DFT results

At the DFT-PBE level, AgIn in P-6m2 (+2% biaxial strain in the (11-20) plane) (remark: doubtful) shows a strain energy of 0.289 meV/atom.

According to DFT-PBEsol, Co2Ge in Pnma has a density of states within about 0.4 eV of the Fermi energy of 1.037 states/eV per atom, a DOS spin polarization near EF of -21.37 % and a maximum spin magnetic moment on a single atom of 0.595 μ_B.

At the DFT-r2SCAN level, TaW6 in C2/m (-3.6% biaxial strain in the (001) plane) (remark: doubtful: the k-mesh, or the interpolation on it, may be too coarse) shows a density of states within about 0.2 eV of the Fermi energy of 0.375 states/eV per atom.

At the DFT-PBEsol level, ScLuO3 in P3m1 (+1.6% biaxial strain in the (0001) plane) shows a calculated lowest direct bandgap of 4.128 eV.

According to r2SCAN+rVV10, a sheet of BiSb3Se2Te4 (+1.6% uniaxial strain in its plane, at right angles to a shortest lattice vector, other dimensions held) has an ionization potential (IP) of 5.2 eV.

At the DFT-r2SCAN level, HfZrTi2O8 in Cm (+2.25% shear strain between [010] and [100]) shows an avg. NN distance rNN of 1.910 angstrom, a shortest bond length from Hf to its first coordination sphere of 1.939 angstrom and a distance from hafnium to the furthest atom in its first coordination sphere of 2.242 angstrom.

According to DFT-PBE, KAg3Se2 in C2/m (remark: doubtful) has a density of states within about 0.4 eV of the Fermi energy of 0.049 states/eV per atom.

According to EAM (force field), FeCo2Ni4Au in Pmm2 (-2% biaxial strain in the (100) plane) has a strain energy of 5.079 meV/atom and an avg. in-plane stress (+ = tension) of -3.683 GPa.

At the RPBE+D4 level, AlSb in F-43m shows an average volume per atom of 29 Å3/atom. As measured, it has a volume of 28.86 Å³/atom (diffraction).

At the HSE06@PBE level, β-quartz SiO2 (+1.6% biaxial strain in the (10-10) plane) shows a calculated lowest direct bandgap of 7.433 eV. In the lab, unstrained SiO2 (P42/mnm) shows an optical gap of 8.75 eV (single crystal, 290 K, optical absorption threshold).

At the DFT-PBE level, TlReS4 in I4_1/amd shows a mh* (harmonic average over directions) of 0.796 m0.

According to DFT-PBE, CsAs4F13 in I-4 (remark: doubtful: it includes the strain energy of another functional's geometry) has a formation enthalpy of -2.2 eV/atom.

According to DFT (LDA), Sn2HfS5Se in P3m1 has a CBM effective mass of 0.46 m0.

According to DFT-PBE, InAl2Sb3 in Imm2 has a volumetric mass density of 4.637 g/cm^3, an avg. NN distance rNN of 2.714 angstrom, a cell parameter a of 4.482 angstrom, a lattice parameter b of 13.44 angstrom, a length of lattice vector c of 6.347 angstrom and a mean Al-site bond distance (CN = 4) of 2.699 angstrom.

According to DFT-PBEsol, BaFe2NbO6 in R3 has a formation enthalpy of -2.1 eV/atom.

At the GW (G0W0 from PBE) level, GaAl5N6 in P3m1 (on the lattice of InAl5N6) shows a calculated band gap of 4.4 eV.

At the MACE-MPA-0+D3(BJ) (machine-learned potential) level, WMoS4 in P-6m2 (+1.5% biaxial strain in the (0001) plane) shows a strain energy of 8.143 meV/atom and an avg. in-plane stress (+ = tension) of 4.703 GPa.

According to DFT-PBE, CaAuAs in P63/mmc has a formation enthalpy of -0.9 eV/atom.

According to DFT-PBE, GaTaC2 in P63mc (on the lattice of GaVC2) (remark: without LO-TO splitting) has a maximum zone-center phonon frequency (no LO-TO splitting) of 895 cm^-1.

According to DFT-PBE, a free-standing 2D crystal of MnTiCl6 (-1.2% biaxial strain in its plane) has an ionization potential (IP) of 6.2 eV.

According to DFT-PBEsol, HfSi3C2Ge2 in Cm has an average volume per atom of 15 Å3/atom.

According to MACE-MPA-0 (machine-learned potential), PtNi3SiGe3 in Pm (-2% biaxial strain in the (001) plane) has an average volume per atom of 14 Å3/atom.

At the SevenNet-l3i5 (machine-learned potential) level, Sc3AlN4 in Pm-3m shows an average volume per atom of 11 Å3/atom.

At the PBE+D3(BJ) level, W2MoReSe8 in P3m1 (at 2 GPa) shows a cell parameter a of 3.247 angstrom, a length of lattice vector c of 24.90 angstrom, a volumetric mass density of 9.364 g/cm^3, an avg. NN distance rNN of 2.521 angstrom, a shortest bond length from Se to its first coordination sphere of 2.515 angstrom and a distance from selenium to the furthest atom in its first coordination sphere of 2.526 angstrom.